Calculated properties

1. diamond cubic Si, (001) face, 6.8 Å film, hydrogen-capped: HSE06 hybrid DFT electron affinity 3.3 eV
2. W2MoSi6 (No. 21), (001) face, 19.8 Å film: DFT (PBE) work function 4.3 eV
3. Bi2Se (I41/amd), Te substituting for Se, 1 in 8: PET-MAD-S 1.6 (machine-learned potential) substitution energy 0.2 eV
4. TiSn2SSe5 (Cm), Bi substituting for Sn (next to 1 S and 5 Se), 1 in 6: MACE-MPA-0 (machine-learned potential) (remark: doubtful: it includes the strain energy of another functional's geometry) substitution energy 0.6 eV
5. MoW3S8, sheet: HSE06@PBE ionization potential 5.9 eV
6. TiTaN2 (No. 164), (10-10) face, 7.6 Å film: DFT (PBE) density of states within about 0.2 eV of the Fermi level 0.549 states/eV per atom
7. VTaC2 (No. 166), neutral vanadium vacancy, 28-atom cell, from the pure elements: PET-OMat-S (machine-learned potential) formation energy 3.8 eV
8. orthorhombic SrHfO3 (No. 62), (100) face, 5.8 Å film: PET-MAD-S 1.6+D3(BJ) (machine-learned potential) surface energy 1.5 J/m²
9. VWSi4 (No. 65), (010) face, 15.6 Å film: PBE+rVV10L work function 4.4 eV
10. Ge2N2O (No. 36): HSE06@PBE theoretical smallest direct gap 4.002 eV
11. Si2CGe (No. 31), (100) face, 8.5 Å film: DFT (PBEsol) surface energy 1.2 J/m²
12. SnPb2S3 (Immm), (100) surface, 8.3 Å film: HSEsol theoretical smallest direct gap 1.641 eV
13. w-InN: PET-OMat-S (machine-learned potential) volume 16 Å³ per atom [experiment: volume = 15.39 Å³/atom (diffraction)]
14. PbCdSSe (No. 160): DFT (PBEsol) lattice constant a 4.077 Å, lattice constant c 19.93 Å
15. TiWTaC3 (Pm), neutral Ti vacancy (site 1 of 2), 24-atom cell: AM05 density of states within about 0.4 eV of the Fermi level 0.298 states/eV per atom
16. Ag2InGaTe4 (I-4), Ti substituting for Ga, 1 in 5: DFT (PBEsol) substitution energy 0.1 eV
17. Te7Se5 (No. 1): r²SCAN+D3(BJ)-ATM (remark: doubtful: it relaxed to a cell whose proportions differ from the given one's by over 8%) mean electron effective mass 0.15 electron masses
18. B2Nb2S7O (No. 8): DFT-LDA (remark: doubtful: it includes the strain energy of another functional's geometry) energy of mixing from BNbO4 and BNbS4 in the I41/amd structure 110.7 meV/atom
19. 3R-MoSSe, ultrathin sheet, 2 layers: PET-MAD-S 1.6+D3(BJ) (machine-learned potential) cleavage energy 0.5 J/m²
20. ZrSnTe4 (No. 164): r²SCAN+D3(BJ) density of states within about 0.4 eV of the Fermi level 0.292 states/eV per atom
21. Ce2ZrO6 (No. 164), (10-10) face, 13.2 Å film: DFT (PBE) ionization potential 5.4 eV
22. zinc blende GaP (No. 216), Ga-site Mg, 25% Mg: DFT (PBE) lattice constant a 5.588 Å, mean distance from the doped site to its 4 nearest neighbours 2.498 Å, change in volume per atom 4.533 %
23. Al5BP6 (No. 8), neutral native Al interstitial, 36-atom cell: r²SCAN0 (remark: doubtful) net spin moment of the cell 0.000 μB, largest spin moment on one atom 0.000 μB
24. Ti2SiGe (No. 47): DFT (PBEsol) density of states within about 0.4 eV of the Fermi level 0.667 states/eV per atom
25. Cu3In2AlO6 (No. 12), (010) face, 4.8 Å film: DFT-LDA (remark: doubtful: it includes the strain energy of another functional's geometry) surface energy 1.3 J/m²
26. keatite (SiO2) (No. 96): PBE0@PBE theoretical band gap 8.3 eV [experiment: SiO2 (phase not stated): band gap = 9.0 eV (indirect)]
27. Sr6MgCdIr2O12 (R32): HSE06 hybrid DFT net magnetic moment 0.1 μB per atom
28. Li4NCl (No. 166): PET-MAD-S 1.6 (machine-learned potential) volume 13 Å³ per atom
29. Pd5TlAs (No. 123), neutral Tl vacancy, 28-atom cell: DFT (PBEsol) density of states within about 0.4 eV of the Fermi level 0.340 states/eV per atom
30. Sn3S4Se2 (No. 8): PET-OMAD-S+D3(BJ) (machine-learned potential) lowest optical phonon at the zone centre (negative if imaginary) 57.01 cm⁻¹
31. PdAu (R-3m), Ag substituting for Au, under +0.8% of biaxial strain in the (0001) plane ({111} on the underlying cubic axes), 1 in 16: DFT (PBEsol) lattice constant a 2.840 Å, lattice constant c 13.60 Å, mean distance from the doped site to its 12 nearest neighbours 2.814 Å, change in volume per atom -0.039 %
32. cubic SrSi2, (001) face, 8.1 Å film: MACE-MPA-0+D3(BJ) (machine-learned potential) surface energy 1.0 J/m²